Simulation summary

1. PtCo2FeN (P4/mmm), under 9 GPa: PBEsol cell volume per atom 10.3 Å3/atom
2. NaCrS2 (P-3m1): PBEsol cell volume per atom 17.5 Å3/atom; vs experiment: NaCrS2 (R-3m): volume = 17.77 Å³/atom (300 K, diffraction)
3. MoCsBr6 (R-3m): r²SCAN cell volume per atom 34.9 Å3/atom
4. TiCuCdSe4 (I-4): PET-MAD-S 1.6 (machine-learned potential) cell volume per atom 25.7 Å3/atom
5. Ti2S3 (R-3), uniaxial strain ε = +1.5% along [11-20]: PET-OMAD-S (machine-learned potential) cell volume per atom 17.1 Å3/atom
6. As2O3 (R3m), uniaxial strain ε = -2% along [1-100]: HSE06+D3 cell volume per atom 18.3 Å3/atom; vs experiment: unstrained As2O3 (P21/c): volume = 15.41 Å³/atom (diffraction)
7. CO2 (Pbcn), at 6 GPa: MACE-MPA-0+D3(BJ) (machine-learned potential) cell volume per atom 12.1 Å3/atom; vs experiment: CO2 (Pa-3) at ambient pressure: volume = 14.82 Å³/atom (150 K, diffraction)
8. Au2MgSiS2Se2 (C2): PET-MAD-S 1.6 (machine-learned potential) cell volume per atom 23.6 Å3/atom
9. Sc2Se3 (Fddd), -2% biaxial strain parallel to (001): PBEsol cell volume per atom 22.5 Å3/atom
10. Zn2STe (I-42d): MACE-MPA-0 (machine-learned potential) cell volume per atom 24.5 Å3/atom
11. Bi2Pb7 (P-31m), -0.8% biaxial strain parallel to (0001): PET-OMAD-S (machine-learned potential) cell volume per atom 29.9 Å3/atom
12. CdAgCuSiSe2Te2 (Ama2): r²SCAN cell volume per atom 26.7 Å3/atom